DFT results

PET-MAD-S 1.6 (machine-learned potential) predicts that niobium zirconium carbide (Nb<sub>4</sub>ZrC<sub>4</sub>) (I4/m) has a cell volume per atom of 12.8 Å³ per atom. optB88-vdW predicts that Ti4N5 (I4/m) (+5.4% shear strain between [110] and [001]) has a density of states within about 0.2 eV of the Fermi energy of 0.243 states/eV per atom. DFT-HSE06 gives lithium magnesium iron oxide (LiMgFeO<sub>3</sub>) (Imm2) (+0.75% axial strain in the [001] direction) a theoretical band-gap energy of 3.43 eV. DFT-r2SCAN predicts that CuNiAl intermetallic (P3m1) has a minimum optical phonon frequency ω<sub>min</sub> at the Γ point (imaginary modes negative) of 72.91 1/cm. PET-OMat-S (machine-learned potential) gives Sc4RuPd2Zn (R-3m) a cell volume per atom of 17.9 Å³ per atom. HISS+SOC predicts that ScHfGa<sub>4</sub> intermetallic (F-43m) has a density of states within about 0.2 eV of the Fermi energy of 0.265 states/eV per atom. DFT-PBEsol gives Cr<sub>5</sub>Co intermetallic (Cmmm) (remark: not the ground state) a volumetric mass density of 7.987 g/cc, an average nearest-neighbor distance of 2.393 angstrom, a cell length a of 2.831 angstrom, a b of 11.84 angstrom, a length of lattice vector c of 3.956 angstrom and an average distance from the Cr site to the atoms in its nearest-neighbour shell of 2.518 angstrom. HSE06+D3 predicts that Bi<sub>2</sub>Se<sub>2</sub>Te (R3m) has a theoretical band-gap energy of 0.82 eV. Experimentally, Bi2Se2Te (alloy, R-3m) has a band gap of 0.25 eV (ARPES at 10-80 K). HSE06+BSE gives Xe (Fm-3m) (at 2 GPa) a lowest direct exciton binding energy of 0.771 eV, an energy of the first bright exciton of 6.761 eV and an index of refraction at 589 nm (excitons included) of 1.801. Measurements on Xe (solid, Fm-3m) at ambient pressure find an exciton binding energy of 1 eV (single crystal, n=1 Frenkel exciton) and a refractive index of 1.443 (at 546.1 nm, solid at the triple point). DFT-HSE06 gives sodium magnesium zinc fluoride (Na<sub>2</sub>MgZnF<sub>6</sub>) (R3) a theoretical lowest direct bandgap of 7.361 eV. DFT-PBEsol gives titanium indium nitride (Ti<sub>2</sub>InN) (R3m) (-4.5% (11-20) biaxial strain) a density of states within about 0.2 eV of the Fermi energy of 0.497 states/eV per atom, a Fermi velocity averaged over the Fermi surface of 2.952 10⁵ m/s, an energy relative to the unstrained structure of 59.36 meV/atom and a ⟨σ<sub>∥</sub>⟩ (tension positive) of -15.89 GPa. DFT-PBEsol gives Ru4PtGa5 (P4/mmm) a density of states within about 0.2 eV of the Fermi energy of 0.697 states/eV per atom, a shear modulus (VRH average) of 82.23 GPa, a polycrystalline Young's modulus (Hill) of 219.4 GPa, a C<sub>11</sub> of 300.6 GPa, a C<sub>12</sub> of 191.6 GPa and a C<sub>13</sub> of 169.3 GPa. DFT (LDA) predicts that C26H8Br2F14N2O4 (P-1) has a ΔE<sub>f</sub> of -0.77 eV per atom. MACE-MPA-0 (machine-learned potential) predicts that cadmium zinc oxide (CdZn<sub>4</sub>O<sub>5</sub>) (I4/mmm) (+2% (001) biaxial strain) has a cell volume per atom of 11.2 Å³ per atom. DFT-r2SCAN predicts that magnesium cerium nickel phosphide (MgCeNi<sub>2</sub>P<sub>2</sub>) (P-3m1) has a density of states within about 0.2 eV of the Fermi energy of 0.538 states/eV per atom. DFT-r2SCAN gives W<sub>2</sub>Ru intermetallic (P-3m1) (lattice fixed to that of V<sub>2</sub>Ru) a density of states within about 0.2 eV of the Fermi energy of 0.867 states/eV per atom, a shear modulus (VRH average) of 132.0 GPa, a polycrystalline Young's modulus (Hill) of 367.0 GPa, a C<sub>11</sub> of 793.7 GPa, a C<sub>12</sub> of 495.3 GPa and a C<sub>13</sub> of 380.3 GPa. DFT-r2SCAN predicts that TlPbI<sub>2</sub>Br (Pmmm) (under 2 GPa pressure) has a theoretical band-gap energy of 0.78 eV. DFT (LDA) gives zirconium nickel germanide (ZrNiGe<sub>4</sub>) (P4/mmm) ((001) plane strained biaxially by +2%, remaining dimensions unchanged) a theoretical band-gap energy of 0.00 eV. rigid-ion Morse (force field) predicts that CaTi2O4-type MgAl<sub>2</sub>O<sub>4</sub> (+1.2% (001) biaxial strain) has an energy relative to the unstrained structure of 3.441 meV/atom and a ⟨σ<sub>∥</sub>⟩ (tension positive) of 5.285 GPa. DFT (LDA) predicts that ruthenium iridium oxide (RuIrO<sub>4</sub>) (Pmn2<sub>1</sub>) (+2.4% (001) biaxial strain) has a theoretical band-gap energy of 0.00 eV. MACE-MPA-0 (machine-learned potential) gives Sc3Zn (Pm-3m) a cell volume per atom of 21.3 Å³ per atom. DFT-r2SCAN gives RhPdIn<sub>2</sub> intermetallic (Pm-3m) a theoretical band-gap energy of 0.00 eV. mBEEF gives C15 LaFe2 (Fd-3m) a ΔE<sub>f</sub> of 0.12 eV per atom. DFT-r2SCAN gives Li<sub>2</sub>GeO<sub>3</sub> (Cmc2<sub>1</sub>) a cell volume per atom of 10.5 Å³ per atom. Experiment gives it a volume of 10.66 Å³/atom (diffraction).